Simulation summary

formula; symmetry; system; theory; remark; result; experiment
Y₂TaNbO₈; No. 5; -; HSE06@PBE; -; calculated smallest direct gap 5.962 eV; -
anatase TiO₂; No. 141; +3% [100]/[001] shear strain; PET-OMat-S (machine-learned potential); -; lowest optical phonon at the zone centre (negative if imaginary) 101.6 cm⁻¹; -
Zn₃P₂; No. 206; -; DFT-PBEsol; doubtful: the gap is so narrow that the bands may be inverted; electron effective mass 0.25 electron masses; -
ZrSnS₂Se₂; -; freestanding sheet, -1% uniaxial strain along the shortest lattice vector; optB88-vdW; doubtful: this method may have relaxed the cell to another structure than the given one; energy relative to the unstrained cell 0.946 meV/atom; -
cubic perovskite RbCdF₃; -; -; DFT-PBEsol; doubtful; hole mass (harmonic mean over directions) 1.018 m_e; -
GaN; No. 187; -; rev-vdW-DF2; -; lowest optical phonon at the zone centre (negative if imaginary) -79.96 cm⁻¹; -
TaSi₅C₆; No. 146; -; PET-OMAD-S (machine-learned potential); -; lowest optical phonon at the zone centre (negative if imaginary) 143.4 cm⁻¹; -
Fe₅Pd₃Pt₂; No. 166; -; DFT-PBEsol; -; "density of states within about 0.2 eV of the Fermi level 1.295 states/eV per atom; spin polarisation near the Fermi level -78.77 %; largest spin moment on one atom 3.057 μB"; -
NiS; P63/mmc; on the lattice of NiSe; DFT (r2SCAN); -; "mean Fermi velocity 2.139 10⁵ m/s; spin polarisation near the Fermi level -4.48 %; largest spin moment on one atom 1.323 μB"; unstrained NiS (hexagonal, P63/mmc): ordered moment 1.7 μB (for Ni, neutron diffraction)
TiVO4; P21/c; -1.5% biaxial strain in the (001) plane; TPSS; -; "density of states within about 0.4 eV of the Fermi level 0.333 states/eV per atom; spin polarisation near the Fermi level 97.13 %; largest spin moment on one atom 0.957 μB"; -
Hf2IrAgSn2; R3m; -; PET-OMat-S+D3(BJ) (machine-learned potential); -; bulk modulus 124 GPa; -
SnO2; -; sheet; rVV10; -; ionization energy 8.51 eV; -
ThGa; No. 62; -0.75% [001] uniaxial strain; DFT (r2SCAN); -; "longest distance from Th to its first shell of neighbours 3.292 Å; mean transverse strain 0.233 %"; -
CdZnO₂; No. 156; -; r2SCAN+rVV10; doubtful: it includes the strain energy of another functional's geometry; formation energy -1.39 eV per atom; -
NiPd; No. 221; -; DFT (LDA); doubtful; volume 12.2 Å³ per atom; -
GeZrO₃; No. 221; -; MACE-MPA-0 (machine-learned potential); -; volume 14.3 Å³ per atom; -
Pb2ZrTiO6; P4/mmm; -; PW91; -; calculated band gap 1.66 eV; -
HgBr₂; No. 137; -; r2SCAN+D3(BJ); -; volume 33.0 Å³ per atom; HgBr2 (Cmc21): volume 32.73 Å³/atom (diffraction)
YAlO₃; No. 167; -; DFT-PBE; -; volume 10.4 Å³ per atom; YAlO3 (P63/mmc): volume 12.34 Å³/atom (diffraction)
L12 Pd₃Fe; -; biaxial ε∥ = +2.4%, (001) plane; LDA (VWN); -; magnetic moment 1.05 μB per atom; unstrained Pd3Fe (Cu3Au type (L1_2), Pm-3m): saturation moment per atom 0.975 μB
CaH₂O₂; -; freestanding sheet, biaxially strained in plane by -3%; DFT-PBE; -; "height between the outermost atoms 4.295 Å; shortest distance from Ca to its first shell of neighbours 2.350 Å; longest distance from Ca to its first shell of neighbours 2.350 Å"; -
CoNiAl; No. 107; +3% [110] uniaxial strain; SevenNet-l3i5 (machine-learned potential); doubtful: it relaxed to a cell whose proportions differ from the given one's by over 8%; volume 11.6 Å³ per atom; -
SiGe; No. 40; +1.5% [001]/[010] shear strain; MACE-MPA-0 (machine-learned potential); without LO-TO splitting; highest zone-center phonon 397 cm⁻¹; Si0.5Ge0.5 (diamond-type random alloy, Fd-3m): highest zone-centre phonon 490 cm⁻¹ (film, 300 K, Raman scattering)
hcp Zn; -; -; DFT-PBE; -; "resistivity times mean free path, ρλ (in the basal plane) 11.12 10⁻¹⁶ Ω m²; resistivity times mean free path, ρλ (along c) 7.178 10⁻¹⁶ Ω m²"; -